Computed values

| compound | symmetry | case | theory | remark | highest zone-center phonon frequency [cm-1] | measured |
|---|---|---|---|---|---|---|
| cadmium chloride | - | sheet, +1% in-plane uniaxial strain perpendicular to the shortest lattice vector | DFT (LDA) | without LO-TO splitting | 240 | - |
| PZT 50/50 | No. 123 | - | SevenNet-0 (machine-learned potential) | without LO-TO splitting | 713 | - |
| NaAuSe | P4/nmm | - | PET-MAD-S 1.6 (machine-learned potential) | without LO-TO splitting | 157 | - |
| CdHgSeTe | P3m1 | - | Stillinger-Weber (force field) | without LO-TO splitting | 223 | - |
| Al2 O6 Sn1 Zn1 | No. 164 | (0001) plane strained biaxially by -1% | SevenNet-l3i5+D3(BJ) (machine-learned potential) | without LO-TO splitting | 885 | - |
| Hg1 Se1 Te1 Zn1 | No. 160 | (0001) plane strained biaxially by -1.2% | DFT-PBE | without LO-TO splitting | 194 | - |
| Cd1 O4 Sn2 Zn1 | No. 38 | - | MACE-MPA-0 (machine-learned potential) | without LO-TO splitting | 472 | - |
| wurtzite InAs | P63mc | -3% biaxial strain in the (0001) plane | DFT-PBE | without LO-TO splitting | 214 | InAs (P63mc): highest zone-centre phonon 217.2 cm⁻¹ (nanostructure, 78 K, Raman scattering) |
| C4 Nb1 Si3 | No. 156 | - | DFT-r2SCAN | without LO-TO splitting | 854 | - |
| ordered Hf0.5Ti0.5Br4 | No. 3 | - | SevenNet-l3i5+D3(BJ) (machine-learned potential) | without LO-TO splitting | 324 | - |
| CoNiSi4 | P4/mmm | +1% biaxial strain in the (001) plane | GFN1-xTB (tight binding) | without LO-TO splitting | 348 | - |
| ordered AlP0.5As0.5 | No. 156 | - | DFT-PBE | without LO-TO splitting | 404 | - |
| BaBiO2Cl | Cmcm | +2% biaxial strain in the (001) plane | PET-OMat-S (machine-learned potential) | without LO-TO splitting | 541 | - |
| CaC2-type strontium carbide | - | - | DFT-PBE | without LO-TO splitting | 1856 | highest zone-centre phonon 1850 cm⁻¹ (powder) |
| In5Sc3N8 | P-4 | - | SevenNet-l3i5 (machine-learned potential) | without LO-TO splitting | 589 | - |
| ScBN2 | Cm | - | DFT-PBE | without LO-TO splitting | 1720 | - |